DFT results

rhombohedral CrFeCu$_{4}$Ge$_{2}$ in R$\bar{3}$m by PET-OMat-S (machine-learned potential) → volume per atom 13.3 A^3/atom
tetragonal VTaO$_{4}$ in P$\bar{4}$m2 by DFT (PBEsol) → volume per atom 9.8 A^3/atom
rock salt magnesium monosulfide in Fm$\bar{3}$m by revPBE → volume per atom 18.6 A^3/atom; vs experimental value: volume = 17.61 Å³/atom (diffraction)
CoPtNi2Si4 in Pm by DFT (PBEsol) → volume per atom 12.6 A^3/atom
BaSrHf2O6 in P4/mmm, on the lattice of BaSrTi2O6 by DFT (PBEsol) (remark: doubtful) → harmonic average of the effective mass of holes over crystal directions 0.555 m₀
Si3CSn2 in P3m1, +1.5% biaxial strain in the (0001) plane by r2SCAN meta-GGA (remark: doubtful: the average over energy may be far from the value at the Fermi level itself, and can even change the other way) → DOS near E$_{F}$ (about ±0.2 eV) 0.079 states/eV per atom
spinel zinc gallium oxide in Fd$\bar{3}$m by DFT (PBEsol) → volume per atom 10.6 A^3/atom
hexagonal Ni$_{6}$BSn$_{2}$ in P$\bar{6}$2m by DFT (PBE) → density of states at the Fermi energy 0.498 states/eV per atom
tetragonal MnNi$_{2}$Sb in P4$_{2}$/mmc by PBE+D2 (remark: not the ground state) → magnetic moment per atom 1.04 μ_B/atom; vs experimental value: MnNi2Sb (L21, Fm-3m): saturation moment per atom = 0.88 μB (spontaneous magnetisation at 4.2 or 5 K)
orthorhombic Au$_{2}$GeS$_{3}$ in Imm2 by DFT (PBEsol) → formation energy per atom -0.05 eV per atom
cubic SnZr$_{3}$Ge$_{4}$ in P$\bar{4}$3m by r2SCAN meta-GGA → volume per atom 29.2 A^3/atom
cubic elemental ruthenium (Ru) in Im$\bar{3}$m, at a pressure of 4 GPa by EAM (force field) → volume per atom 13.3 A^3/atom; vs experimental value: Ru (P63/mmc) at ambient pressure: volume = 13.55 Å³/atom (diffraction)
trigonal ordered ZnS$_{0.5}$Te$_{0.5}$ in P3m1 by PBE+D3(BJ) → CBM effective mass 0.13 m₀
orthorhombic MgSiSb$_{2}$ in Pna2$_{1}$ by r2SCAN+D4 → computed energy gap 0.99 eV
PdPtSi2 in P21/m, -1.5% uniaxial strain along [010] by PET-OMat-S (machine-learned potential) → volume per atom 15.2 A^3/atom
monoclinic Cs$_{4}$P$_{3}$Cl$_{3}$ in Cm by DFT (PBEsol) → formation energy per atom -1.08 eV per atom
h-BN in P63/mmc, -1.5% biaxial strain in the (0001) plane by non-SCC DFTB+LJ (tight binding) → CBM effective mass 0.54 m₀
orthorhombic SnCN$_{2}$H$_{5}$Cl$_{3}$ in Amm2 by DFT (PBEsol) → computed energy gap 1.50 eV
trigonal ordered Ge$_{0.375}$Si$_{0.625}$ in P3m1 by GW (G0W0 from PBE) → computed energy gap 0.81 eV
rutile vanadium(IV) oxide in P4$_{2}$/mnm by DFT (PBEsol) → volume per atom 9.6 A^3/atom; vs experimental value: volume = 9.77 Å³/atom (diffraction)
tetragonal NiAg in P4/mmm, lattice parameters set to NiCu values by DFT (PBE) (remark: doubtful) → DOS near E$_{F}$ (about ±0.2 eV) 0.914 states/eV per atom
hexagonal Pd$_{6}$GeSi$_{2}$ in P$\bar{6}$, at a pressure of 9 GPa by DFT (PBE) → volume per atom 14.2 A^3/atom
B$_{2}$PN, isolated sheet, -1.6% uniaxial strain along the shortest lattice vector by DFT (PBE) → computed energy gap 1.47 eV
β-quartz silicon(IV) oxide, ε$_{biax}$ = -2% in the (0001) plane by PET-OMat-S+D3(BJ) (machine-learned potential) → volume per atom 13.6 A^3/atom; vs experimental value: unstrained SiO2 (P6222): volume = 13.23 Å³/atom (diffraction)